r2SCAN+rVV10 run on Zr2ZnSb3 (space group P-4m2) finished: magnetic moment per atom = 0.00 μB/atom
r2SCAN+U run on TiVO3 (space group R3c) finished: mean atomic volume = 10.4 Å3/atom
HSE06 run on RbCuHfSe3 (space group Cmcm) finished: calculated E_gap = 1.19 eV; vs expt.: band gap 1.2 eV (powder, diffuse reflectance)
r2SCAN+U run on CaMnSnO4 (space group Pmc21) finished: shear modulus G = 60 GPa, elastic modulus = 157 GPa
a symmetry test for polarity (on r2SCAN's structure) run on MgZn4Se5 (space group I-4) finished: theoretical polarization switching field = 0 MV/cm
r²SCAN run on ZrMn6Ga2Sn4 (20-21) (space group P6/mmm) finished: surface energy per unit area = 1.07 J/m2
r²SCAN run on Cu3Ge (space group Pm-3m), (111) surface finished: surface energy per unit area = 1.02 J/m2
HSE06 run on ordered Mg0.4Cd0.6Se (space group I-4m2) finished: calculated minimum direct band gap = 2.19 eV, density ρ = 4.64 g/cm³, ΔE vs. competing phases = 4 meV per atom
r²SCAN run on NiAuF6 (space group P-1) finished: largest atom-resolved magnetic moment = 1.54 μ_B, net magnetization = 0.12 T, energy advantage of parallel spin alignment over the best alternative arrangement = 7 meV per magnetic atom
r²SCAN run on FeZn (space group P4/mmm) finished: bulk modulus K = 138 GPa
r2SCAN+U run on CuCo2(PO4)2 (space group P-1) finished: density ρ = 4.26 g/cm³, ΔE vs. competing phases = -11 meV per atom
HSE06 run on In2AlP3 (space group I-4m2) finished: calculated E_gap = 2.16 eV
HSE06+D3 run on lithium nitridotungstate (space group P42/nmc) finished: calculated minimum direct band gap = 4.52 eV, density ρ = 4.62 g/cm³, ΔE vs. competing phases = -244 meV per atom
HSE06+D3 run on PbZrS3 (space group Pnma) finished: calculated minimum direct band gap = 1.69 eV, calculated energy gap including spin-orbit interaction = 1.65 eV, density ρ = 5.83 g/cm³, ΔE vs. competing phases = -24 meV per atom
HSE06 run on InSb3Te6 (space group P21/m) finished: calculated minimum direct band gap = 0.66 eV
r2SCAN+U+rVV10 run on CrTaO5 (space group P4/n) finished: largest atom-resolved magnetic moment = 0.87 μ_B, net magnetization = 0.13 T, magnitude of the spin polarisation P at the Fermi energy = 100 %, energy advantage of parallel spin alignment over the best alternative arrangement = 21 meV per magnetic atom
Meep, on r2SCAN run on LiGaGe (space group P63mc) finished: wire-grid polarizer extinction ratio at 365 nm = 42.4 dB, WGP transmission T (λ = 365 nm) = 65 %
r2SCAN+DMFT at 600 K with a fixed double counting run on hexagonal Mn3Ge finished: visible light transmittance of a 10 nm metal film (DMFT) = 23 %, calculated paramagnetic-state gap in the dynamical mean-field theory calculation of optical properties = 0.0 eV, ratio of DMFT to DFT optical spectral weight up to 0.5 eV = 55 %, optical absorption coefficient α at λ = 5000 nm (DMFT) = 23.2 per μm, reflectivity at 5000 nm (DMFT) = 81 %, α_sol (flat surface, DMFT) = 41 %; vs expt.: Mn3Ge (phase not stated): band gap 0 eV (a metal, no gap)
r2SCAN+rVV10 with independent particles and HSE06's gap, at long wavelengths run on Ca2HgCdS4 (space group I-42m) finished: static birefringence Δn (IPA) = 0.048, index of refraction n(λ → ∞) at the independent-particle level = 2.19
r²SCAN run on α-trisilicon tetranitride (space group P31c) finished: ΔH_f = -1.28 eV per atom; vs expt.: formation enthalpy -828.7 kJ/mol, or -1.227 eV/atom (powder, 298.15 K, fluorine combustion calorimetry)
Boltzmann equation in r2SCAN, with La's mass set to 175 run on La2Sn2O7 (space group Fd-3m), temperature: 300, mass of: La, mass: 175.0 finished: coherence fraction κ_C/(κ_P + κ_C) at 300 K from r2SCAN BTE calculations with one element's mass modified = 6.06 %, relative weight of four-phonon processes in the scattering of heat-conducting phonons at 300 K after changing the mass of one atomic species (r2SCAN Boltzmann transport) = 6.5 %, phonon MFP at 50% κ_L accumulation at 300 K from the r2SCAN BTE with the atomic mass of one element modified = 108.8 nm, κ_L along a at 300 K (BTE, r2SCAN, one element's mass modified) = 6.94 W/m·K, b-axis lattice thermal conductivity at 300 K (BTE, r2SCAN) with the atomic mass of one element changed = 6.94 W/m·K, phonon thermal conductivity in the c direction at 300 K from the BTE with r2SCAN force constants and one element assigned a different mass = 6.94 W/m·K
perturbation theory (r2SCAN) run on CuAl5Te8 (space group P-42m) finished: AMSET input high-frequency relative permittivity = 7.7
r2SCAN+U+rVV10 run on Ni2(TeO3)Cl2 (space group P21/m) finished: bulk modulus K = 57 GPa
Boltzmann equation in r2SCAN+rVV10 run on InSbTe3 (space group R3m) finished: off-diagonal fraction κ_OD/κ_L at 300 K (BTE, r2SCAN) = 18.70 %, average phonon broadening relative to mode frequency at 300 K from the BTE with the r2SCAN functional = 5.66 %, orientation-averaged phonon thermal conductivity at 300 K from r²SCAN Boltzmann transport calculations = 0.75 W/m·K